Computed values

[HSE06 hybrid DFT] Ag2As2S7 (C2/m): electronic DOS in a window of about ±0.4 eV centered on the Fermi energy = 0.336 states/eV per atom
[r2SCAN meta-GGA] Pt3Si (C2/m), -3% biaxial strain in the (100) plane: V/N = 14.6 A^3/atom
[BEEF-vdW] tetragonal RuNbN (No. 129): electronic DOS in a window of about ±0.2 eV centered on the Fermi energy = 0.731 states/eV per atom, Voigt–Reuss–Hill shear modulus = 144.0 GPa, E_VRH = 366.8 GPa, elastic tensor component C11 = 474.8 GPa, elastic tensor component C12 = 230.5 GPa, elastic tensor component C13 = 164.5 GPa
[DFT (PBEsol)] tetragonal AlZn7Ba2 (No. 115): ΔHf = -0.18 eV per atom
[SCAN+rVV10] trigonal MnAgKCl6 (No. 149) (remark: doubtful): average electron effective mass = 4.31 m0
[HSE06 hybrid DFT] orthorhombic CrTe2 (No. 58), +1% (001) biaxial strain (remark: not the ground state): net magnetic moment μ = 0.00 μB/atom [expt.: unstrained CrTe2 (P-3m1): saturation moment per atom = 0.7 μB (magnetisation)]
[mBEEF] tetragonal InCo2Mg (No. 123): V/N = 13.9 A^3/atom
[DFT (PBEsol)] Pd5Ni2Sb (I4/mmm): V/N = 14.2 A^3/atom
[DFT (PBEsol)] orthorhombic GaFeMn (No. 62): longitudinal wave velocity of the polycrystalline aggregate = 5.602 km/s, isotropic aggregate VS = 3.037 km/s, θD from elastic constants = 436.0 K
[DFT (PBEsol)] orthorhombic Al5Ru3Ti (No. 44), under 5 GPa pressure: electronic DOS in a window of about ±0.2 eV centered on the Fermi energy = 0.427 states/eV per atom
[PBEsol+SOC] tetragonal NiCo2Mo (No. 123) (remark: doubtful: the average over energy may be far from the value at the Fermi level itself, and can even change the other way): electronic DOS in a window of about ±0.2 eV centered on the Fermi energy = 0.832 states/eV per atom
[PET-MAD-S 1.6 (machine-learned potential)] tetragonal Al5InAg (No. 123): wavenumber of the lowest-lying optical phonon at the Brillouin zone centre (negative if imaginary) = 43.45 cm-1